Simulation summary

InS in P-6m2
functional: CHGNet 0.3.0+D3(BJ) (machine-learned potential)
remark: without LO-TO splitting
highest phonon wavenumber at q = 0 (without LO–TO splitting): 232 cm-1
lab value: InS (Pnnm): highest zone-centre phonon = 317.6 cm⁻¹ (single crystal, 300 K, Raman scattering)

CdZn5S5Te in P3m1, No. 156
functional: Stillinger-Weber (force field)
remark: without LO-TO splitting
highest phonon wavenumber at q = 0 (without LO–TO splitting): 452 cm-1

CuAu-I ordered InGaAs2 in P-4m2, +3% uniaxial strain along [110]
functional: GGA-PBE
remark: without LO-TO splitting
highest phonon wavenumber at q = 0 (without LO–TO splitting): 230 cm-1

InBiPBr, 2D form, +2% in-plane biaxial strain
functional: GGA-PBEsol
remark: without LO-TO splitting
highest phonon wavenumber at q = 0 (without LO–TO splitting): 246 cm-1

InGaN2 in P3m1, No. 156
functional: PET-OMAD-S (machine-learned potential)
remark: without LO-TO splitting
highest phonon wavenumber at q = 0 (without LO–TO splitting): 640 cm-1

HfRu2IrO8 in C2/m, No. 12
functional: PET-OMat-S (machine-learned potential)
remark: without LO-TO splitting
highest phonon wavenumber at q = 0 (without LO–TO splitting): 727 cm-1

Co2Al13Pb in Amm2, No. 38
functional: PET-OMat-S (machine-learned potential)
remark: without LO-TO splitting
highest phonon wavenumber at q = 0 (without LO–TO splitting): 359 cm-1

TeSe in P3_221, No. 154, (0001) in-plane biaxial strain of -1.6%
functional: PET-OMat-S+D3(BJ) (machine-learned potential)
remark: without LO-TO splitting
highest phonon wavenumber at q = 0 (without LO–TO splitting): 181 cm-1

HfSSe in P3m1, No. 156
functional: SevenNet-l3i5+D3(BJ) (machine-learned potential)
remark: without LO-TO splitting
highest phonon wavenumber at q = 0 (without LO–TO splitting): 319 cm-1

Al2Cu in P-3m1, No. 164, under uniaxial strain of +1.5% in the [1-100] direction
functional: revPBE
remark: without LO-TO splitting
highest phonon wavenumber at q = 0 (without LO–TO splitting): 341 cm-1

CuAu-ordered InGaSb2, (001) in-plane biaxial strain of -2%
functional: DFT-LDA
remark: without LO-TO splitting
highest phonon wavenumber at q = 0 (without LO–TO splitting): 214 cm-1

AlB2-type molybdenum diboride, under biaxial strain of -3% in the (0001) plane, other dimensions fixed
functional: PET-OMAD-S (machine-learned potential)
remark: without LO-TO splitting
highest phonon wavenumber at q = 0 (without LO–TO splitting): 972 cm-1

CoAgAl in P3m1, No. 156
functional: SevenNet-0 (machine-learned potential)
remark: without LO-TO splitting
highest phonon wavenumber at q = 0 (without LO–TO splitting): 400 cm-1

HfTiNbN3 in Imm2, No. 44
functional: PET-MAD-S 1.6 (machine-learned potential)
remark: without LO-TO splitting
highest phonon wavenumber at q = 0 (without LO–TO splitting): 553 cm-1

Li4NiHg2Sn in R3m, No. 160
functional: GGA-PBEsol
remark: without LO-TO splitting
highest phonon wavenumber at q = 0 (without LO–TO splitting): 407 cm-1

GeSi5 in P3m1, at 3 GPa
functional: PET-OMAD-S (machine-learned potential)
remark: without LO-TO splitting
highest phonon wavenumber at q = 0 (without LO–TO splitting): 513 cm-1

wurtzite GaP in P63mc, -2% biaxial strain in the (10-10) plane
functional: DFT-LDA
remark: without LO-TO splitting
highest phonon wavenumber at q = 0 (without LO–TO splitting): 397 cm-1
lab value: unstrained GaP (zinc blende, F-43m): highest zone-centre phonon = 367.3 cm⁻¹ (300 K, Raman scattering)

rutile hafnium(IV) oxide, under uniaxial strain of -1% in the [100] direction
functional: GGA-PBEsol
remark: without LO-TO splitting
highest phonon wavenumber at q = 0 (without LO–TO splitting): 802 cm-1
lab value: unstrained HfO2 (P21/c): highest zone-centre phonon = 773 cm⁻¹ (Raman scattering)

Zn2Ga3AlO8 in R-3m, No. 166
functional: MACE-MPA-0 (machine-learned potential)
remark: without LO-TO splitting
highest phonon wavenumber at q = 0 (without LO–TO splitting): 662 cm-1

CuAu-ordered Ga2SbAs in P-4m2
functional: GGA-PBE
remark: without LO-TO splitting
highest phonon wavenumber at q = 0 (without LO–TO splitting): 228 cm-1

CuWMoAl in F-43m, No. 216
functional: EAM (force field)
remark: without LO-TO splitting
highest phonon wavenumber at q = 0 (without LO–TO splitting): 273 cm-1

Zn2SSe in P-4m2, -1.6% biaxial strain in the (001) plane
functional: GGA-PBEsol
remark: without LO-TO splitting
highest phonon wavenumber at q = 0 (without LO–TO splitting): 294 cm-1

Si3H in P-3m1, +2% biaxial strain in the (0001) plane, other dimensions held
functional: rev-vdW-DF2
remark: without LO-TO splitting
highest phonon wavenumber at q = 0 (without LO–TO splitting): 2100 cm-1

SiGe in P3m1, No. 156, P = 1 GPa
functional: PET-OMAD-S (machine-learned potential)
remark: without LO-TO splitting
highest phonon wavenumber at q = 0 (without LO–TO splitting): 481 cm-1
lab value: Si0.5Ge0.5 (diamond-type random alloy, Fd-3m): highest zone-centre phonon = 490 cm⁻¹ (film, 300 K, Raman scattering)